DFT results

PET-OMat-S (machine-learned potential) gives Pd5CuSn6 (space group P-3m1) (remark: without LO-TO splitting) a highest optical phonon frequency at Γ of 200 1/cm.
SevenNet-0 (machine-learned potential) gives PbNaO2 (space group #123) a formation energy from the elements of -1.18 eV atom⁻¹.
PBEsol predicts that Tl8C4Te2SeS (space group #160) ((11-20) biaxial strain, ε = +2%) has a lattice strain Δd/d_0 of the (11-20) planes of -1.458 %.
GW (G0W0@PBE) gives lanthanum aluminate (space group #74) a computed E_g (direct) of 5.394 eV. Experiment gives LaAlO3 (perovskite, R-3c) a band gap of 5.6 eV.
revPBE predicts that Lu6ZnGeC2 (space group #123) has a DOS near E_F (about ±0.2 eV) of 0.385 states/eV per atom.
SCAN predicts that W3Co3Ge2Si (space group #174) has an electronic density of states at the Fermi level N(E_F) of 0.749 states/eV per atom.
PET-OMat-S (machine-learned potential) predicts that WMn3O8 (space group C2/m) has a V/N of 11.2 Å^3/atom.
LDA gives Se (space group P3121) an elastic tensor component C33 of 117.0 GPa, an elastic tensor component C44 of 49.40 GPa and a Poisson's ratio (Voigt–Reuss–Hill average) of 0.225. Experiment gives it a C33 of 76.1 GPa (trigonal, single crystal, 298 K), a C44 of 14.9 GPa (hexagonal, single crystal, 300 K) and a Poisson's ratio of 0.27 (trigonal, isotropic value calculated from elastic data).
SevenNet-0 (machine-learned potential) predicts that RbNaH2O2 (space group #6) (remark: without LO-TO splitting) has a highest optical phonon frequency at Γ of 3775 1/cm.
PBE predicts that Mg4CdO5 (space group #71) (remark: doubtful: the cell isn't fully relaxed) has a V/N of 10.7 Å^3/atom.
PBE gives a freestanding sheet of VMoSe2Te2 a DOS near E_F (about ±0.2 eV) of 0.521 states/eV per atom.
PBE gives Si3Ge3P8 (space group #6) a DOS near E_F (about ±0.4 eV) of 0.207 states/eV per atom.
MACE-MPA-0 (machine-learned potential) predicts that HfZrCoP (space group #11) has a G_VRH of 66.44 GPa, a modulus of elasticity (Hill average) of 172.2 GPa, a Poisson's ratio (Voigt–Reuss–Hill average) of 0.296, a speed of sound (longitudinal, polycrystalline) of 5.004 km/s, a transverse acoustic velocity v_T in polycrystalline form of 2.693 km/s and a Debye temperature Θ_D from the average sound velocity of 353.1 K.
PBEsol gives CoPt2Ni (space group Pmmm) (-1.5% biaxial strain in the (100) plane) a DOS near E_F (about ±0.2 eV) of 1.202 states/eV per atom, a mean magnitude of the group velocity on the Fermi surface of 3.122 10⁵ m/s, a DOS spin polarization near E_F of -42.83 %, a largest atomic spin magnetic moment of 1.851 μ_B, a strain energy E_s of 8.900 meV per atom and an average in-plane normal stress (+ tensile, − compressive) of -7.301 GPa.
PET-OMat-S (machine-learned potential) gives 1T-NiTe2 (space group P-3m1) (remark: doubtful: it includes the strain energy of another functional's geometry) a relative energy vs. the Pa-3 polymorph of -44.76 meV per atom.
PBEsol gives Pb2SnTiO6 (space group P4/mmm) a formation energy from the elements of -1.88 eV atom⁻¹.
LDA gives SrCaSn2O6 (space group Imm2) a conduction-band effective mass of 0.38 m_e.
PBE gives AlYSc2O6 (space group R32) a directional harmonic mean hole mass ⟨1/m_h*⟩⁻¹ of 0.795 m_e.
PET-OMAD-S (machine-learned potential) predicts that Cd4ZnHgSe2Te4 (space group #156) has an elastic tensor component C44 of 12.21 GPa.
PET-OMat-S (machine-learned potential) predicts that WMoN2 (space group #156) ((0001) biaxial strain, ε = -0.75%) has a V/N of 10.1 Å^3/atom.
EAM (force field) predicts that Fe2PtNi (space group #47) ((010) biaxial strain, ε = +0.8%) has a V/N of 11.8 Å^3/atom.
GW (G0W0@PBE) predicts that KTaO3 (space group Pm-3m) has a computed E_g (direct) of 4.057 eV. Measurements on KTaO3 (Pm-3m) find a smallest direct gap of 4.35 eV (single crystal, spectroscopic ellipsometry).
r2SCAN+rVV10 gives Mg2Pd3O8 (space group #186) ([1-100], [0001] shear strain component = +2.25%) (remark: doubtful: the k-points may have missed a band edge, or a crossing of bands) a conduction-band effective mass of 1.44 m_e.
PBE gives AuAlTe2 (space group #140) a DOS near E_F (about ±0.4 eV) of 0.463 states/eV per atom.